Simulation summary

Compound	Space group	Case	Method	Remark	Result	observed
orthorhombic bixbyite manganic oxide	-	-	revTPSS	-	volume 11 Å³/atom	volume = 10.43 Å³/atom (diffraction)
LiCa3OsO6	No. 167	-	BLYP	-	volume 13 Å³/atom	volume = 12.17 Å³/atom (290 K, diffraction)
magnesite (MgCO3)	R-3c	-	PBEsol	-	lattice constant a 4.649 Å; lattice constant c 14.932 Å	a = 4.636, c = 15.017 Å (calcite structure, powder, 300 K, energy-dispersive XRD)
zinc-blende ZnS	F-43m	-	r2SCAN+D4	-	isotropic shear modulus 35.8 GPa; isotropic Young's modulus 93.6 GPa; isotropic Poisson's ratio 0.307; elastic constant C11 109 GPa; elastic constant C12 66.5 GPa; elastic constant C13 66.5 GPa	shear modulus = 33 GPa (cubic, polycrystal, 293 K), Young's modulus = 75 GPa (zincblende), Poisson's ratio = 0.29 (sphalerite, CVD material), C11 = 104.6 GPa (cubic, 293 K), C12 = 64.6 GPa (cubic)
CsCl-type rhodium aluminide	-	-	B3LYP	-	lattice constant a 3.001 Å	a = 2.981 Å (B2)
BaSn2S5	Pccn	-	PBEsol	-	lattice constant a 6.654 Å; lattice constant b 10.646 Å; lattice constant c 11.211 Å	a = 6.674, b = 10.607, c = 11.394 Å (293 K, diffraction, on the paper's own axes)
zircon-type LuPO4	I41/amd	-	vdW-DF-cx	-	elastic constant C33 379 GPa; elastic constant C44 82.6 GPa; elastic constant C66 22.2 GPa	C33 = 382 GPa (Brillouin scattering), C44 = 84.6 GPa (Brillouin scattering), C66 = 21.7 GPa (Brillouin scattering)
brunogeierite (iron(II) orthogermanate)	-	-	r2SCAN+rVV10	-	volume 10 Å³/atom	volume = 10.63 Å³/atom (diffraction)
perovskite KNiF3	Pm-3m	-	BEEF-vdW	-	bulk modulus 68 GPa	bulk modulus = 85 GPa (from the measured elastic constants of Rousseau et al. 1974)
zirconium silicon sulfide	No. 129	-	MS2	-	lattice constant a 3.546 Å; lattice constant c 8.083 Å	a = 3.55 Å (tetragonal)
C15 ScIr2	Fd-3m	-	r2SCAN0	-	volume 16 Å³/atom	volume = 16.53 Å³/atom (diffraction)
CsCl-type YAg	-	-	LDA	-	formation energy -0.4 eV/atom	formation enthalpy = -53.6 kJ/mol
bismuth zinc oxyborate	No. 32	-	AM05	-	bulk modulus 94 GPa	-
rock-salt MgS	Fm-3m	-	BLYP	-	lattice constant a 5.290 Å	a = 5.21 Å (powder, X-ray diffraction)
Zn3In2S6	P3m1	on the r2SCAN+rVV10 structure	r2SCAN0	-	computed band gap 1.6 eV	band gap = 2.74 eV (powder, diffuse reflectance)
K2PdSe10	Pbam	-	r2SCAN+D3	-	formation energy -0.5 eV/atom	-
hexagonal magnesium diboride	-	-	PBEsol	-	formation energy -0.1 eV/atom	formation enthalpy = -51.5 kJ/mol (calorimetry)
zircon-type yttrium orthoarsenate	-	-	HSE06	-	computed least direct gap 6.19 eV	-
epsilon-iron monosilicide	-	-	PBE+D3	-	lattice constant a 4.401 Å	a = 4.487 Å (FeSi type)
vanadium oxymonochloride	No. 59	-	vdW-DF-cx	-	computed band gap 0.0 eV	band gap = 2.0 eV (bulk)
NaCl-type lanthanum mononitride	-	-	rev-vdW-DF2	-	volume 18 Å³/atom	volume = 18.62 Å³/atom (diffraction)
MgCu2-type ZrV2	-	-	rVV10	-	formation energy 0.1 eV/atom	-
calcium wolframate	No. 88	-	PBEsol	-	isotropic shear modulus 32.3 GPa; isotropic Young's modulus 85.6 GPa; isotropic Poisson's ratio 0.325; elastic constant C11 144 GPa; elastic constant C12 67.4 GPa; elastic constant C13 46.5 GPa	shear modulus = 37.4 GPa (scheelite, single crystal, 298 K, isotropic average), Young's modulus = 96 GPa, Poisson's ratio = 0.31 (tetragonal, 293 K, Hill average of measured adiabatic single-crystal elastic constants), C11 = 152.3 GPa (1.5 K, ultrasound velocities), C12 = 55.4 GPa (single crystal, 293 K), C13 = 56.17 GPa (300 K, ultrasound velocities)
distorted rutile molybdenum(IV) oxide	-	-	vdW-DF2	-	volume 12 Å³/atom	volume = 10.83 Å³/atom (diffraction)
CoP	Pnma	-	r2SCAN+rVV10	-	volume 11 Å³/atom	volume = 11.66 Å³/atom (diffraction)
KEuPSe4	No. 11	-	BLYP	in its own antiferromagnetic order	net magnetic moment 0.0 μB/atom	-
CuSiO3·H2O dioptase	-	-	rev-vdW-DF2	-	volume 10 Å³/atom	volume = 9.92 Å³/atom (diffraction)
CsYTe3O8	No. 148	-	rev-vdW-DF2	-	volume 17 Å³/atom	volume = 17.48 Å³/atom (298 K, diffraction)
bismuth tellurium iodide	No. 156	-	r2SCAN0	of the electrons alone, at long wavelengths	refractive index 2.97; birefringence 0.885	-
orthorhombic lanthanum gallium oxide	-	-	vdW-DF-cx	-	elastic constant C33 307 GPa; elastic constant C44 94.6 GPa; elastic constant C66 93.9 GPa	-
Re2P	No. 62	-	revPBE+D3	-	isotropic shear modulus 210 GPa; isotropic Young's modulus 520 GPa; isotropic Poisson's ratio 0.240; elastic constant C11 699 GPa; elastic constant C12 222 GPa; elastic constant C13 211 GPa	-
Ca2AlTaO6	P21/c	-	r2SCANh	-	computed band gap 5.7 eV	-